Formula & Symmetry & System & Method & Remark & Result & observed \\
\hline
ordered InP$_{0.5}$Sb$_{0.5}$ & No. 12 & - & DFT-PBEsol & - & density 6.666 g/cm³; mean distance to the nearest neighbour 2.808 Å; lattice constant a 6.833 Å; lattice constant b 3.933 Å; lattice constant c 7.451 Å; β of the conventional cell 107.9 ° & - \\
Pb$_2$CaTe$_3$ & No. 71 & - & DFT-PBEsol & - & lowest optical phonon at the zone centre (negative if imaginary) 38.28 cm⁻¹; mean electronic relative permittivity 16.70; mean lattice thermal conductivity at 300 K 1.959 W/(m K); mean lattice thermal conductivity at 300 K with a single isotope of each element 1.972 W/(m K); long-wavelength refractive index (mean over directions) 4.086 & - \\
NbV$_3$C$_2$N$_2$ & No. 25 & - & DFT (r2SCAN) & - & net moment 0.2 μB per atom & - \\
ZnTe & F-43m & - & AFQMC & - & bulk modulus 51 GPa & bulk modulus = 51 GPa (cubic ZnS type, mean cation polyhedral modulus, equals crystal's by symmetry) \\
Cu$_2$BaSi & No. 166 & - & SCAN+rVV10 & - & volume 21 Å³ per atom & - \\
Hf$_5$BN$_4$ & No. 87 & - & DFT-PBEsol & - & lowest optical phonon at the zone centre (negative if imaginary) 127.2 cm⁻¹ & - \\
LiC2N3 & Cmcm & - & rVV10 & - & bulk modulus 35 GPa & - \\
PbTi & No. 63 & - & r²SCAN+SOC & - & density of states within about 0.2 eV of the Fermi level 0.581 states/eV per atom; mean Fermi velocity 2.050 10⁵ m/s & - \\
RbBrF$_2$ & No. 166 & - & DD-RSH-CAM & - & calculated smallest direct gap 8.089 eV & - \\
GaGeS & No. 166 & - & ωB97X & - & calculated smallest direct gap 5.496 eV & - \\
Zn$_4$HgSSe$_4$ & No. 160 & +1% biaxial strain parallel to (10-10) & MACE-MPA-0 (machine-learned potential) & - & energy relative to the unstrained cell 1.443 meV/atom; mean in-plane stress, positive in tension 0.945 GPa & - \\
ZnCd$_2$O$_3$ & No. 9 & - & DFT-PBEsol & - & volume 14 Å³ per atom & - \\
Ca3Sn2PbSe6 & C2/m & - & DFT-PBEsol & - & calculated band gap 0.0 eV & - \\
tetragonal yttrium disilicide & - & +1.5% biaxial strain parallel to (110) & DFT-PBEsol & - & volume 19 Å³ per atom & unstrained YSi2 (P6/mmm): volume = 17.71 Å³/atom (diffraction) \\
sodium zinc arsenate & No. 82 & - & SevenNet-0 (machine-learned potential) & without LO-TO splitting & top optical phonon 783 cm⁻¹ & - \\
Al$_2$TiMg$_5$ & No. 21 & - & SCAN & - & density of states within about 0.4 eV of the Fermi level 0.479 states/eV per atom; spin polarisation near the Fermi level -4.29 %; largest spin moment on one atom 1.443 μB & - \\
H2AlCl5 & P1 & - & HSE06+D3 & without LO-TO splitting & top optical phonon 2880 cm⁻¹ & - \\
SiBr2Cl & C2/m & at 2 GPa & DFT (LDA) & - & lowest optical phonon at the zone centre (negative if imaginary) 47.43 cm⁻¹ & - \\
InGeTe & R-3m & - & r²SCAN+rVV10 & - & volume 31 Å³ per atom & - \\
ScW5 & Cmmm & - & hybrid DFT (HSE06) & doubtful: it includes the strain energy of another functional's geometry & energy of formation 0.1 eV per atom & - \\
InCuHf & No. 71 & - & PET-OMAD-S (machine-learned potential) & - & lowest optical phonon at the zone centre (negative if imaginary) 19.36 cm⁻¹ & - \\
ordered Sc$_{0.5}$Al$_{0.5}$N & No. 141 & at a pressure of 4 GPa & DFT-PBEsol & - & volume 10 Å³ per atom & - \\
GaVO4 & I-4 & - & DFT-PBEsol & without LO-TO splitting & top optical phonon 984 cm⁻¹ & - \\
AlFeMnW & No. 216 & (001) biaxial strain, ε$_∥$ = +2%, ε$_⊥$ = 0 & DFT-PBEsol & - & lowest optical phonon at the zone centre (negative if imaginary) 164.4 cm⁻¹ & - \\
TiCsO$_6$Cl & No. 149 & - & TASK & - & mean electron mass 1.07 electron masses & - \\
Au$_2$ReTi$_3$ & No. 123 & - & hybrid DFT (HSE06) & - & lowest optical phonon at the zone centre (negative if imaginary) 64.46 cm⁻¹ & - \\
ZrSc$_2$MgO & No. 123 & - & MACE-MPA-0 (machine-learned potential) & - & elastic constant C44 65.84 GPa; Poisson's ratio (Hill average) 0.276; longitudinal speed of sound in a polycrystal 6.630 km/s; transverse speed of sound in a polycrystal 3.690 km/s; elastic Debye temperature 461.5 K & - \\
NiAu3 & P4/mmm & - & hybrid DFT (HSE06) & doubtful & mean Fermi velocity 8.200 10⁵ m/s & - \\
ordered Ba$_{0.5}$Sr$_{0.5}$Au$_2$ & No. 71 & - & BEEF-vdW & - & density of states within about 0.2 eV of the Fermi level 0.295 states/eV per atom & - \\
CdSiN$_2$ & No. 122 & - & M06-HF & - & calculated smallest direct gap 10.27 eV & - \\
CuNiMo & No. 187 & - & SCAN+rVV10 & - & energy of formation 0.1 eV per atom & - \\
CoPt2Pd2 & I4mm & - & rev-vdW-DF2 & - & net moment 0.6 μB per atom & - \\